Calculations on tetragonal ScTaO4 (I41md, tetragonal) (on the lattice of GaTaO4) with MN12-SX yield a computed smallest direct gap of 5.548 eV.
With HISS, we obtain for cubic CdO (Fm-3m, cubic) (+1.6% biaxial strain in the (001) plane, other dimensions held) (remark: without LO-TO splitting) a highest zone-center phonon of 260 cm-1. When unstrained CdO (rocksalt, Fm-3m) is measured, the highest zone-centre phonon is 262 cm⁻¹ (infrared measurements).
Calculations on monoclinic K3Sc3Se2STe3 (Cm, monoclinic) (+0.8% uniaxial strain along [100]) with r2SCAN+SOC yield a volume of 29 Å³/atom.
With DFT (r2SCAN), we obtain for MgSiO3 (C2/m) (+0.8% biaxial strain in the (001) plane) a computed band gap of 5.4 eV. Experimentally, unstrained MgSiO3 (enstatite, Pbca) has a band gap of 8.8 eV (300 K, normal-incidence specular reflectance).